Computed values

formula; space group; case; theory; remark; result; measured
hexagonal In2ScAlO6; P-6m2, hexagonal; -; AM05; -; ΔHf -2.5 eV atom⁻¹; -
Ru; -; (0001) biaxial strain, ε∥ = +1%, ε⊥ = 0; EAM (force field); without LO-TO splitting; ω_max(Γ) 328 cm-1; -
monoclinic Hf3TiSe8; C2/m, monoclinic; +3% [100]/[010] shear strain; r2SCAN+D3(BJ); -; "average distance from each atom to its closest neighbor 2.622 Å; shortest bond length from Ti to its first coordination sphere 2.582 Å; longest Ti bond length in the first coordination shell 2.587 Å"; -
monoclinic Ni3Te2; P21/m, monoclinic; -; revPBE; -; average volume per atom 18 Å³/atom; volume 17.41 Å³/atom (diffraction)
spinel ZnNi2O4; -; -; LDA; -; "mean density of states in a window of roughly ±0.4 eV centred on EF 0.549 states/eV per atom; spin polarization around the Fermi energy 78.18 %; maximum local spin moment 0.723 μB; total-energy difference E − E_I41/a 0.000 meV per atom"; -
orthorhombic W5MoN6; Pmm2, orthorhombic; +2.25% [010]/[001] shear strain; WC; -; mean density of states in a window of roughly ±0.4 eV centred on EF 0.468 states/eV per atom; -
In5P4As; Imm2; -; PBE; -; ΔHf -0.2 eV atom⁻¹; -
orthorhombic Hf3TiSi8; C222, orthorhombic; under biaxial strain of +2% in the (001) plane; PET-MAD-S 1.6 (machine-learned potential); -; "energy relative to the unstrained structure 10.98 meV per atom; mean biaxial stress (tension positive) 5.445 GPa"; -
NbS2; -; sheet, +2% biaxial strain in its plane; PBE; without LO-TO splitting; ω_max(Γ) 370 cm-1; -
L10 NiZn; P4/mmm; +1% uniaxial strain along [110], other dimensions held; PBE; -; computed band gap Eg 0.0 eV; -
triclinic Hf3ZrO8; P1, triclinic; (001) biaxial strain, ε∥ = +1.5%, ε⊥ = 0; MACE-MPA-0 (machine-learned potential); -; "energy relative to the unstrained structure 8.119 meV per atom; mean biaxial stress (tension positive) 7.444 GPa"; -
Na2Ni2Si2O7; Ama2; -; PBE+U; -; computed band gap on the k-point mesh, which may exceed the true gap (0 if below 0.1 eV) 3.40 eV; -